DFT results

r2SCAN meta-GGA run on Ga3AlLi4O8 (space group P1, triclinic), -2.4% isotropic strain within the (001) plane finished: lattice parameter a = 4.860 Å, cell length b = 5.239 Å, length of lattice vector c = 6.475 Å, volumetric mass density = 3.947 g cm⁻³, avg. NN distance rNN = 1.842 Å, shortest center-to-vertex distance in the Al coordination polyhedron = 1.756 Å
PET-OMat-S (machine-learned potential) run on Al4PAs2Sb (space group Pmm2, orthorhombic) finished: formation enthalpy = -0.41 eV/atom
PBE+D3(BJ)-ATM run on ZrSiO4 (space group P4/mmm) finished: mean atomic volume = 9.6 Å^3/atom [lab value: ZrSiO4 (I41/amd): volume = 10.94 Å³/atom (diffraction)]
HSE06@PBE run on Ga8Se7S (space group P3m1, trigonal), -1.2% isotropic strain within the (0001) plane finished: calculated lowest direct band-gap energy E_dir = 1.848 eV
r2SCAN+rVV10 run on 1T-HfSe2, uniaxially strained by -1.5% along [11-20] finished: ΔE vs. the undeformed cell = 2.254 meV per atom, applied uniaxial stress (σ > 0 for tension) = -1.881 GPa
DFT (PBEsol) run on Ga3InP4 (space group R3m, rhombohedral), +1.6% isotropic strain within the (11-20) plane finished: orientationally averaged effective hole mass (harmonic average) = 0.208 mₑ, ΔE vs. the undeformed cell = 5.441 meV per atom, mean biaxial stress (tension positive) = 2.602 GPa
DFT-LDA run on PbTiO3 (space group Pm-3m) finished: mean atomic volume = 11.7 Å^3/atom [lab value: PbTiO3 (P4mm): volume = 12.63 Å³/atom (diffraction)]
GW (G0W0@PBE) run on HfS3 (space group P2_1/m, monoclinic) finished: calculated lowest direct band-gap energy E_dir = 1.984 eV [lab value: HfS3 (monoclinic ZrSe3-type, P21/m): smallest direct gap = 2.3 eV (nanostructure, UV-vis-NIR absorption)]
vdW-DF2 run on LiCu2F5 (space group Cmcm) finished: total magnetic moment per atom = 0.00 μB per atom
DFT-LDA run on trigonal Te, +3% isotropic strain within the (0001) plane finished: mean atomic volume = 32.5 Å^3/atom [lab value: unstrained Te (P3221): volume = 33.77 Å³/atom (diffraction)]
r2SCAN meta-GGA run on Hg2K2AsSb (space group P-6m2, hexagonal) finished: calculated Eg = 0.00 eV
DFT (PBEsol) run on TaSbO (space group P2_1/c, monoclinic) finished: average nearest-neighbor distance at the 4-coordinate Sb site = 2.892 Å
DFT (PBE) run on Cd8SSe4Te3 (space group P3m1, trigonal), +0.5% isotropic strain within the (0001) plane finished: mean atomic volume = 31.9 Å^3/atom
revPBE run on AlGaIn4N6 (space group Cm, monoclinic) finished: average electron effective mass = 0.06 mₑ
DFT (PBE) run on SbTaSe4, 2D sheet finished: avg. NN distance rNN = 2.635 Å, out-of-plane distance between the outermost atoms = 3.135 Å, lattice parameter a = 3.742 Å, cell length b = 6.845 Å, average nearest-neighbor distance at the 6-coordinate Ta site = 2.617 Å
r2SCAN meta-GGA run on Sn3BiSb5Te12, sheet finished: formation enthalpy = -0.17 eV/atom
DFT (PBE) run on MoTi2N3 (space group P-3m1, trigonal) (remark: doubtful: it includes the strain energy of another functional's geometry) finished: formation enthalpy = -1.25 eV/atom
MACE-MPA-0 (machine-learned potential) run on V2TiHfO8 (space group Cmm2, orthorhombic), uniaxially strained by +2.4% along [100] finished: ΔE vs. the undeformed cell = 4.836 meV per atom, applied uniaxial stress (σ > 0 for tension) = 5.867 GPa
DFT (PBE) run on CuPb2O3 (space group Immm, orthorhombic) finished: electronic density of states near the Fermi level (within about 0.2 eV) = 0.150 states/eV per atom
DFT (PBE) run on NbTa2Si6 (space group C222, orthorhombic), -1.5% isotropic strain within the (001) plane finished: lattice parameter a = 4.735 Å, cell length b = 8.205 Å, length of lattice vector c = 6.635 Å, volumetric mass density = 8.031 g cm⁻³, avg. NN distance rNN = 2.583 Å, shortest center-to-vertex distance in the Nb coordination polyhedron = 2.611 Å
HSE06@PBE run on Sn2Si3 (space group C2/m) finished: calculated Eg = 0.73 eV
DFT (PBE) run on GeSiO4 (space group P2/c, monoclinic), +1% isotropic strain within the (001) plane finished: ΔE vs. the undeformed cell = 2.300 meV per atom, mean biaxial stress (tension positive) = 4.592 GPa
PET-OMat-S (machine-learned potential) run on Cu3BaO4 (space group Cmmm, orthorhombic), +1% isotropic strain within the (001) plane finished: mean atomic volume = 15.7 Å^3/atom [lab value: unstrained Cu3BaO4 (Cmmm): volume = 14.80 Å³/atom (diffraction)]
DFT (PBE) run on Ni2PtFe (space group P4mm, tetragonal) finished: unscreened plasma frequency along c = 4.757 eV, directionally averaged resistivity–mean free path product = 6.455 10⁻¹⁶ Ω m², bulk resistivity × MFP, basal plane = 5.169 10⁻¹⁶ Ω m², ρ × λ parallel to the c axis = 12.86 10⁻¹⁶ Ω m²
DFT-LDA run on GaZn2CuSe4 (space group R3m, rhombohedral), -1% isotropic strain within the (0001) plane finished: electronic density of states near the Fermi level (within about 0.2 eV) = 0.197 states/eV per atom, ΔE vs. the undeformed cell = 1.794 meV per atom, mean biaxial stress (tension positive) = -1.326 GPa
DFT (PBEsol) run on α-GeTe (space group R3m), +0.8% biaxial strain in the (11-20) plane (remark: without LO-TO splitting) finished: maximum zone-center phonon frequency (no LO-TO splitting) = 127 cm-1 [lab value: unstrained GeTe (rhombohedral, R3m): highest zone-centre phonon = 140 cm⁻¹ (A1 mode, Raman)]
HSE06@PBE run on Sb2Te3, sheet finished: calculated lowest direct band-gap energy E_dir = 1.261 eV
DFT-LDA run on Ca3HfCAs2 (space group P-6m2) (remark: doubtful) finished: electronic density of states near the Fermi level (within about 0.2 eV) = 0.366 states/eV per atom
MACE-MPA-0 (machine-learned potential) run on BiCuAg2 (space group P3m1, trigonal) finished: mean atomic volume = 20.8 Å^3/atom
DFT (PBEsol) run on alpha-Ta2C (space group P-3m1, trigonal), under biaxial strain of +2% in the (0001) plane, other dimensions fixed finished: electronic density of states near the Fermi level (within about 0.2 eV) = 0.250 states/eV per atom, average electron speed at the Fermi level = 3.952 10⁵ m/s, ΔE vs. the undeformed cell = 20.58 meV per atom, mean biaxial stress (tension positive) = 12.08 GPa
DFT (PBEsol) run on AlGaNP (space group Cm, monoclinic) finished: electronic density of states near the Fermi level (within about 0.4 eV) = 0.038 states/eV per atom
DFT (PBEsol) run on In2Au (space group P-3m1, trigonal) finished: formation enthalpy = -0.12 eV/atom [lab value: In2Au (Fm-3m): formation enthalpy = -18 kcal/mol, or -0.26 eV/atom (298.15 K)]